Computed values

PtS2O8 in C2/m was studied in optB88-vdW, where its V/N equals 13 A^3/atom.
Within DFT (LDA), antimony(III) fluoride in Cmcm (remark: doubtful: it relaxed to a cell whose proportions differ from the given one's by over 8%) is found to have a V/N of 13 A^3/atom. Experiment gives SbF3 (Ama2) a volume of 16.76 Å³/atom (diffraction).